InGaSb₂ in P3m1, (112̄0) facet, film thickness 8.9 Å by HSE03 → calculated direct band gap 1.606 eV; vs observed: bulk Ga0.5In0.5Sb (alloy, F-43m): band gap = 0.43 eV
Ba2PtH6 in Cmce, (110) surface, 8.2 Å film by r2SCAN → calculated direct band gap 2.451 eV
BaNiS₂ in P4/nmm, (100) facet, film thickness 4.3 Å by r2SCAN → work function 4.0 eV
WMoTe₄ in Pmn2₁, free-standing 2D crystal, 1L by r²SCAN+rVV10 → energy of cleavage 0.3 J/m^2
TaNbP₂ in Imm2, (100) facet, film thickness 9.9 Å by HSE06 → calculated bandgap 0.0 eV
RuGe in Pm3̄m, point defect Au_Ru, 1 out of 16 by mBJ → calculated HOMO-LUMO gap 0.000 eV
HfSeTe in P3m1, sheet, 1 layer by PET-OMat-S (machine-learned potential) (remark: doubtful: it includes the strain energy of another functional's geometry) → formation energy per atom -1.1 eV/atom
AgPAsI in Pmm2, point defect Si_As, 1 out of 8 by PET-OMAD-S (machine-learned potential) → energy of substitution 0.4 eV
YScInN₃ in Pmmm by r2SCAN (remark: doubtful: it includes the strain energy of another functional's geometry) → formation energy per atom -1.3 eV/atom
HfS₃ in P2₁/m by GLLB-SC → calculated bandgap 2.0 eV; vs observed: optical gap = 2.8 eV (ZrSe3 type, optical absorption)
AgP₂BiSe₆ in R3̄, free-standing 2D crystal, thickness of 3 layers by PBE0@PBE (remark: doubtful: the k-mesh, or the interpolation on it, may be too coarse) → calculated bandgap 2.7 eV; vs observed: bulk AgP2BiSe6 (R-3): band gap = 1.44 eV (single crystal, optical transmission)
Pd₃Pt₃Ga₂ in Fmmm by PBEsol (remark: doubtful) → electronic DOS in a window of about ±0.4 eV centered on the Fermi energy 0.726 states/eV per atom